{"compound": "TiSi2O6", "space_group": "C222", "system": "at 6 GPa", "method": "PBE", "volume per atom [Å³/atom]": 15.3}
{"compound": "TiVO4", "space_group": "P21/m", "system": "-2% uniaxial strain along [010]", "method": "MACE-MPA-0+D3(BJ) (machine-learned potential)", "volume per atom [Å³/atom]": 16.4}
{"compound": "magnesium germanium nitride", "space_group": "No. 156", "method": "PBEsol", "volume per atom [Å³/atom]": 12.0}
{"compound": "NbSe2F", "space_group": "Amm2", "method": "PBE", "volume per atom [Å³/atom]": 27.5}
{"compound": "ZrMo3N4", "space_group": "No. 164", "system": "P = 9 GPa", "method": "r2SCAN", "volume per atom [Å³/atom]": 10.2}
{"compound": "BAl2Sb3", "space_group": "No. 156", "method": "PBEsol", "volume per atom [Å³/atom]": 25.5}
{"compound": "PrAuSn", "space_group": "No. 194", "method": "PET-OMat-S (machine-learned potential)", "volume per atom [Å³/atom]": 26.0}
{"compound": "bcc elemental silver", "experiment": "Ag (Fm-3m): volume = 17.05 Å³/atom (293 K, diffraction)", "method": "LAK", "volume per atom [Å³/atom]": 19.5}